ruthenium monoaluminide (RuAl) (P4/mmm) by DFT (r2SCAN) -> mean atomic volume 13.3 Å³/atom [measured: RuAl (Pm-3m): volume = 13.39 Å³/atom (diffraction)]
indium(II) sulfide (InS) (Pnnm), -3% isotropic strain within the (010) plane by DFT (PBEsol) (remark: doubtful: it relaxed to a cell whose proportions differ from the given one's by over 8%) -> mean atomic volume 22.1 Å³/atom [measured: unstrained InS (Pnnm): volume = 23.29 Å³/atom (diffraction)]